First-principles data

tetragonal TiV (I41/amd), at the lattice parameters of TiNb; LDA; net moment 0.00 μB/atom
cubic SrTiO3 (Pm-3m), -3% biaxial strain in the (111) plane; LDA; volume 11.0 Å³/atom; vs measured: unstrained SrTiO3 (Pm-3m): volume 11.91 Å³/atom (diffraction)
cubic BaSrNiWO6 (F-43m); PBEsol; net moment 0.20 μB/atom
erniggliite (Tl2As2SnS6), uniaxially strained by +0.5% along [0001]; HSE06@PBE; calculated smallest direct gap 1.773 eV; vs measured: unstrained Tl2As2SnS6 (P-3): band gap 1.68 eV (powder, diffuse reflectance)
cubic Na3AsS4 (sodium thioarsenate) (I-43m); PBE; volume 22.7 Å³/atom
monoclinic NaAg4Br5 (C2/m), (001)-plane biaxial strain: +2.4%; PBE; energy relative to the unstrained cell 3.225 meV/atom; mean in-plane stress, positive in tension 0.835 GPa
tetragonal ThAu2Al2 (P4/nmm), (110)-plane biaxial strain: +0.75%; r²SCAN; volume 20.3 Å³/atom
cubic CoFe (Pm-3m); WC; volume 11.1 Å³/atom; vs measured: volume 11.66 Å³/atom (diffraction)